First-principles data

[DFT-PBEsol] BaRuO3 (barium ruthenium trioxide) (P2_1/m, #11): formation enthalpy = -1.78 eV atom⁻¹
[DFT-r2SCAN] NiFe (R-3m, #166): mean atomic volume = 11.2 Å^3/atom [experiment: NiFe (P4/mmm): volume 11.49 Å³/atom (diffraction)]
[optB88-vdW] CsLiTeBr4Cl2 (C2, #5), 2 GPa (remark: doubtful): reciprocal of the direction-averaged inverse hole effective mass = 7.297 mₑ
[BEEF-vdW] MgCdZn2Se4 (I-42m, #121): electron band mass = 0.12 mₑ
[optB88-vdW] Nb3Ru4Al (R-3m, #166) (remark: doubtful: the average over energy may be far from the value at the Fermi level itself, and can even change the other way): density of electronic states g(E) within roughly 0.2 eV on either side of the Fermi level = 0.921 states/eV per atom
[DFT (LDA)] KCuBi2O2S2 (P-4m2, #115): calculated lowest direct band-gap energy E_dir = 0.998 eV
[RPA@PBEsol] Co2VGeSi2 (P4/mmm, #123) (remark: doubtful: it includes the strain energy of another functional's geometry): formation enthalpy = -0.14 eV atom⁻¹
[PET-OMat-S (machine-learned potential)] Zr2CrMnFe2 (Cmcm, #63) (remark: without LO-TO splitting): highest-frequency Γ mode without LO–TO splitting = 295 1/cm
[DFT-PBEsol] HfFeCoIn (F-43m, #216), lattice fixed to that of TiFeCoIn: frequency of the lowest Γ-point optical mode (negative values denote imaginary frequencies) = 196.2 1/cm
[DFT-r2SCAN] Zr2TiMoN4 (P2/m), -1.5% biaxial strain in the (100) plane: density of electronic states g(E) within roughly 0.2 eV on either side of the Fermi level = 0.325 states/eV per atom, energy relative to the unstrained structure = 7.214 meV atom⁻¹, average of the two in-plane principal stresses (tension taken as positive) = -6.918 GPa
[DFT (LDA)] BaMoH6 (R-3m, #166): net magnetic moment μ = 0.25 μB/atom
[DD-RSH-CAM] C5H5FIN (P2_1/m, #11), 3 GPa: calculated lowest direct band-gap energy E_dir = 4.067 eV